First-principles data

Al2PAs (No. 8) (-0.8% biaxial strain in the (001) plane) was studied in HSE06@PBE, where its theoretical direct gap E_g,dir equals 2.506 eV.
Si2GeO6 (No. 21) (+2% uniaxial strain along [100], other dimensions held) was studied in PBE0@PBE, where its theoretical direct gap E_g,dir equals 7.309 eV.
Within DFT-PBEsol, ScAlO3 (Cm) (-0.8% uniaxial strain along [100]) is found to have a theoretical direct gap E_g,dir of 3.229 eV.
Ti2LaKO6 (No. 123) (+2.4% biaxial strain in the (001) plane) was studied in WC, where its theoretical direct gap E_g,dir equals 1.974 eV.
TiMg2GeO6 (No. 146) (on the lattice of Mg2SnGeO6) was studied in DFT-HSE06, where its theoretical direct gap E_g,dir equals 4.643 eV.
GaAl3N4 (No. 221) (at 12 GPa) was studied in r²SCAN+D3(BJ), where its theoretical direct gap E_g,dir equals 2.971 eV. As measured, Al0.75Ga0.25N (alloy, wurtzite, P63mc) has a band gap of 5.25 eV (film, 300 K, deep-UV photoluminescence).
Within HSE03, a sheet of SnZrS2Se2 (+1% uniaxial strain along a shortest lattice vector) is found to have a theoretical direct gap E_g,dir of 0.983 eV.
Hf2SrBaO6 (No. 123) (+2% biaxial strain in the (001) plane) was studied in DFT-PBE, where its theoretical direct gap E_g,dir equals 3.746 eV.
MoWSeTe3 (No. 156) (+2.4% biaxial strain in the (0001) plane) was studied in PBE0@PBE, where its theoretical direct gap E_g,dir equals 1.681 eV.
SnAl2PbO6 (No. 121) was studied in DFT-r2SCAN, where its theoretical direct gap E_g,dir equals 1.744 eV.
Pb5Zn3O8 (No. 44) was studied in DFT-PBEsol, where its theoretical direct gap E_g,dir equals 1.639 eV.
PtW2S4Se2 (No. 8) was studied in GLLB-SC, where its theoretical direct gap E_g,dir equals 0.615 eV.
LiH2OI (No. 63) was studied in HSE06@PBE, where its theoretical direct gap E_g,dir equals 4.796 eV.
Within GW (G0W0@PBEsol), W2InCuO8 (No. 3) is found to have a theoretical direct gap E_g,dir of 1.236 eV.
HfS2 (No. 164) (on the lattice of HfSe2) was studied in PBE+D3(BJ), where its theoretical direct gap E_g,dir equals 1.936 eV.
Within PBE0@PBE, SnSi5C6 (No. 157) is found to have a theoretical direct gap E_g,dir of 3.946 eV.
Within GW (G0W0@PBE), SiGe (No. 156) is found to have a theoretical direct gap E_g,dir of 1.425 eV.
A sheet of InS (+0.75% uniaxial strain in its plane, at right angles to a shortest lattice vector) was studied in TPSS, where its theoretical direct gap E_g,dir equals 2.212 eV.
Within DFT-r2SCAN, wurtzite CuI (P63mc) is found to have a theoretical direct gap E_g,dir of 1.716 eV. Experiment gives CuI (F-43m) a band gap of 2.95 eV.
hexagonal La2O3 (No. 164) (+2% uniaxial strain along [11-20]) was studied in DFT-PBEsol, where its theoretical direct gap E_g,dir equals 3.876 eV. In experiments on La2O3 (C-form, Ia-3), the optical gap is 5.6 eV (film, onset of strong absorption, UV absorption edge).
Within PBE+D3, MgO is found to have a theoretical direct gap E_g,dir of 4.735 eV. In the lab, it shows a band gap of 7.7 eV (direct, optical).
Within HSE06@PBE, AlLiS2 (No. 47) is found to have a theoretical direct gap E_g,dir of 1.531 eV.
CdZnSSe (Pmm2) was studied in HSE06@PBE, where its theoretical direct gap E_g,dir equals 1.935 eV. In experiments on Cd0.5Zn0.5S0.5Se0.5 (wurtzite, P63mc), the band gap is 2.43 eV (film, 300 K, optical transmission).
Within B3LYP, BeSeO4 (No. 82) is found to have a theoretical direct gap E_g,dir of 6.733 eV.